First-principles data

## epsilon-NbN
r2SCAN results
average volume per atom: 10.8 Å³ per atom
measured: NbN (Fm-3m): volume = 10.47 Å³/atom (diffraction)

## La5Y3Sb8 (R-3m), +1.5% biaxial strain in the (0001) plane
vdW-DF3-opt1 results
average volume per atom: 32.4 Å³ per atom

## RhTi4Al5 (P4/mmm, no. 123)
PET-MAD-S 1.6 (machine-learned potential) results
ΔHf: -0.59 eV atom⁻¹

## InGeP (P6_3mc, no. 186)
PBEsol results
average volume per atom: 20.9 Å³ per atom

## ScTaFeGe2 (C2/m)
PBEsol results
bulk modulus B: 164 GPa

## C20H8Br2Mn2O8S2 (P-1, no. 2)
LDA results
average volume per atom: 12.2 Å³ per atom

## Mg2Zr2AgPdIn2 (P-4m2, no. 115)
PBEsol results
DOS within ~0.2 eV of EF: 0.413 states/eV per atom

## SnGe2SiO8 (Cmmm, no. 65), under uniaxial strain of +0.8% in the [010] direction
LDA results
calculated min. direct gap: 1.782 eV

## NbWRu2Ni2 (Imm2)
r2SCAN results
DOS within ~0.2 eV of EF: 1.206 states/eV per atom

## HfZrN2 (Pmmn, no. 59)
r2SCAN results
unit-cell parameter a: 3.210 Å
lattice parameter b: 4.549 Å
c lattice constant: 6.457 Å
mass density: 10.49 g/cm^3
average nearest-neighbour interatomic distance: 2.241 Å

## Ti3TaC3 (Cmcm), +1.6% biaxial strain in the (010) plane
r2SCAN results
average volume per atom: 11.9 Å³ per atom

## VO (I-4m2, no. 119)
HSE06 results
DOS within ~0.4 eV of EF: 0.303 states/eV per atom
max. atomic spin moment ms: 1.797 Bohr magnetons

## Mo2TiZr2N5 (R3m)
MACE-MPA-0 (machine-learned potential) results
second-order elastic constant C44: 115.4 GPa
isotropic Poisson ratio (VRH): 0.336
polycrystalline longitudinal sound velocity: 6.750 km s⁻¹
S-wave velocity of the polycrystalline material: 3.352 km s⁻¹
θD^el: 502.9 K

## FeMn3Ni3 (P1, no. 1)
PBEsol results
mass density: 8.880 g/cm^3
average nearest-neighbour interatomic distance: 2.422 Å
unit-cell parameter a: 2.455 Å
lattice parameter b: 4.254 Å
c lattice constant: 7.443 Å
average distance from the Ni site to its 12 nearest neighbors: 2.469 Å

## In4NP2Sb (Pm)
LDA results
remark: doubtful: it includes the strain energy of another functional's geometry
ΔHf: -0.03 eV atom⁻¹

## Cd4Te3Se (P-43m, no. 215), biaxial ε∥ = -0.8%, (001) plane
TASK results
calculated bandgap: 1.80 eV

## La2TaNbN4O2 (Pm)
B3LYP results
calculated min. direct gap: 2.916 eV

## Ni8CuAg (P4/m)
MACE-MPA-0 (machine-learned potential) results
ΔHf: 0.12 eV atom⁻¹

## MgLi3 (Pm-3m, no. 221)
LDA results
average volume per atom: 18.9 Å³ per atom

## Hf3Pt2S7Se3 (P3m1)
rev-vdW-DF2 results
ΔHf: -1.14 eV atom⁻¹

## PbTe (Pm-3m, no. 221), at 3 GPa
GFN1-xTB (tight binding) results
average volume per atom: 24.9 Å³ per atom
measured: PbTe (Fm-3m) at ambient pressure: volume = 33.90 Å³/atom (diffraction)

## Ge6H16O4P2 (P-1, no. 2)
r2SCAN+D3(BJ) results
hole effective mass (harmonic mean over directions): 1.428 m_e

## Ba2RuFeSe6 (Fm-3m)
PBEsol results
DOS within ~0.2 eV of EF: 1.103 states/eV per atom
spin polarization ratio near the Fermi energy: -13.08 %
max. atomic spin moment ms: 2.825 Bohr magnetons

## ScTa2Ga4 (I4/mmm, no. 139), biaxial ε∥ = +1.5%, (001) plane
LDA (VWN) results
DOS within ~0.2 eV of EF: 0.426 states/eV per atom

## PdZnO2 (R-3m, no. 166), shear strain of +5.4% between the [1-100] and [0001] directions
PBEsol+DMFT results
calculated bandgap: 0.00 eV

## Mg2AgAu3Zn10 (Cm, no. 8)
PBEsol results
average volume per atom: 15.7 Å³ per atom

## KHSO3 (P-1, no. 2)
HSE06+BSE results
binding energy E_bind of the lowest momentum-direct exciton: 2.165 eV
energy of the first bright exciton: 4.511 eV
refractive index n at 589 nm with electron-hole interaction: 1.716

## Ga4Al2P3As3 (Pm)
PBEsol+D3(BJ) results
remark: doubtful
CBM effective mass: 0.19 m_e

## cubic perovskite SrTaO3 (Pm-3m), +3% biaxial strain in the (110) plane
LDA (VWN) results
calculated bandgap: 0.00 eV

## WMo (Cmm2, no. 35), under biaxial strain of +3% in the (001) plane, other dimensions fixed
r2SCAN results
DOS within ~0.2 eV of EF: 0.508 states/eV per atom
strain-induced change in total energy: 54.57 meV atom⁻¹
average in-plane normal stress (+ tensile, − compressive): 17.48 GPa

## Zr2CoRh (Cmmm, no. 65)
PBEsol+DMFT results
largest local d moment surviving at long times in the paramagnet: 0.374 Bohr magnetons
largest instantaneous d-shell magnetic moment: 1.490 Bohr magnetons
quasiparticle mass enhancement: 1.304

## Li2BaCrO4 (I-42m, no. 121), in the Li2SrCrO4 lattice
OFR2 results
max. atomic spin moment ms: 1.720 Bohr magnetons